## SnGe2S6 (space group C2/c, no. 15), with the lattice vectors of SnGe2Se6
r2SCAN results
mean nearest-neighbor separation: 2.262 Å
mean distance d_avg of the 2 nearest atoms from the S site: 2.313 Å

## rhombohedral barium bismuthate, +0.75% (11-20) biaxial strain
r2SCAN results
average in-plane stress (tensile positive): 0.691 GPa

## PdGa2 (space group Fm-3m, no. 225)
PBEsol results
wavenumber of the lowest-lying optical phonon at the Brillouin zone centre (negative if imaginary): 159.9 cm-1

## GeTe3 (space group P4/mmm, no. 123)
LDA results
remark: without LO-TO splitting
highest phonon wavenumber at q = 0 (without LO–TO splitting): 166 cm-1

## In2ZnGeN4 (space group I-4, no. 82)
r2SCAN results
formation energy: -0.2 eV atom⁻¹

## pyrite-type PtBi2 (space group Pa-3)
PET-OMAD-S (machine-learned potential) results
bulk modulus B: 88 GPa

## Heusler TiCu2Al, +1% (110) biaxial strain
HSE06 results
atomic volume: 14 Å^3/atom
measured: unstrained TiCu2Al (Fm-3m): volume = 13.66 Å³/atom (diffraction)

## BeMg2Zn2Te5 (space group R3m, no. 160)
PET-OMat-S (machine-learned potential) results
remark: without LO-TO splitting
highest phonon wavenumber at q = 0 (without LO–TO splitting): 462 cm-1

## ZrNi5 (space group Cmmm, no. 65)
SCAN results
remark: doubtful: it includes the strain energy of another functional's geometry
formation energy: -0.2 eV atom⁻¹
measured: ZrNi5 (F-43m): formation enthalpy = -0.362 eV per atom

## IrRhAgGa (space group F-43m, no. 216)
PBEsol results
bulk modulus B: 218 GPa

## ordered In0.8Ga0.2P0.2As0.8 (space group R3m, no. 160)
r2SCAN results
formation energy: -0.4 eV atom⁻¹

## ScTaB4 (space group Immm)
r2SCAN+SOC results
calculated electronic band gap: 0.0 eV

## L12 CrPt3, +2.25% (110) biaxial strain
PET-OMat-S (machine-learned potential) results
E_strain: 16.66 meV/atom
average in-plane stress (tensile positive): 7.747 GPa

## HfGeS (space group P4/nmm, no. 129)
r2SCAN results
a-axis length: 3.624 Å
c-axis lattice parameter: 7.935 Å
mass density: 9.023 g/cc
mean nearest-neighbor separation: 2.653 Å
mean separation ⟨d⟩ between sulfur and its 5 closest neighbors: 2.708 Å
measured: a = 3.61, c = 7.94 Å, density = 9.09 g/cm³ (tetragonal, X-ray density)

## ReRh2Al3 (space group P4/mmm, no. 123)
HSE06 results
DOS near E_F (about ±0.4 eV): 0.420 states/eV per atom
highest Gamma-point phonon wavenumber of the calculated cell: 413.0 cm-1

## Ti3B4 (space group Immm, no. 71)
HSE06 results
atomic volume: 10 Å^3/atom

## potassium nitrite (space group Imm2, no. 44)
MACE-MPA-0 (machine-learned potential) results
formation energy: -1.1 eV atom⁻¹
measured: KNO2 (rhombic): formation enthalpy = -88.39 kcal/mol (298 K)

## BaVPO6 (space group P312), on the lattice of BaVAsO6
B3PW91 results
calculated electronic band gap: 3.0 eV

## Sc6SiGeC2 (space group Fm-3m), -0.8% biaxial strain in the (001) plane
HSE06 results
wavenumber of the lowest-lying optical phonon at the Brillouin zone centre (negative if imaginary): 85.68 cm-1

## titanium disulfide (space group I41/amd, no. 141)
GFN1-xTB (tight binding) results
remark: doubtful: it relaxed to a cell whose proportions differ from the given one's by over 8%
atomic volume: 20 Å^3/atom
measured: TiS2 (C2/m): volume = 39.12 Å³/atom (diffraction)

## SnSi4Ge2C (space group Cm, no. 8), -1.5% (001) biaxial strain
PET-OMat-S (machine-learned potential) results
E_strain: 4.213 meV/atom
average in-plane stress (tensile positive): -2.331 GPa

## Ta2ZrSi6 (space group C222, no. 21)
r2SCAN results
formation energy: -0.5 eV atom⁻¹

## ordered Ti2In0.5Al0.5 (space group P-6m2, no. 187)
r2SCAN results
remark: doubtful
e-ph resistivity at 300 K (I ∥ ab): 162.5 μΩ·cm
c-axis resistivity due to electron-phonon scattering at 300 K: 95.97 μΩ·cm
EPC constant λ: 0.834
electron mean free path λ (300 K): 1.491 nm

## ordered ZnS0.4Se0.2Te0.4 (space group R3m, no. 160), +1% uniaxial deformation along [1-100]
Stillinger-Weber (force field) results
remark: without LO-TO splitting
highest phonon wavenumber at q = 0 (without LO–TO splitting): 439 cm-1

## Y4AsP2Te (space group Cmmm, no. 65), with the lattice vectors of Sc4AsP2Te
r2SCAN results
remark: without LO-TO splitting
highest phonon wavenumber at q = 0 (without LO–TO splitting): 337 cm-1

## VNbP2 (space group Pmc21, no. 26)
HSE06 results
calculated electronic band gap: 0.0 eV

## BaMgAg2 (space group R-3m, no. 166)
LDA results
formation energy: -0.2 eV atom⁻¹

## LaCN2Br (space group P21/m, no. 11)
r2SCAN results
ε(0): 14

## Ti2Bi (space group I4/mmm)
PBEsol results
remark: without LO-TO splitting
highest phonon wavenumber at q = 0 (without LO–TO splitting): 272 cm-1

## ordered Mo0.5W0.5V2 (space group F-43m, no. 216)
HSE06 results
wavenumber of the lowest-lying optical phonon at the Brillouin zone centre (negative if imaginary): 170.6 cm-1

## Al4As3Sb (space group Pmm2), +1% biaxial strain in the (001) plane
r2SCAN results
d_max from Al to its first coordination shell: 2.650 Å
out-of-plane strain normal to (001): -0.961 %

## ordered AlAs0.25Sb0.75 (space group R3m, no. 160)
TASK results
electron band mass: 0.19 m_0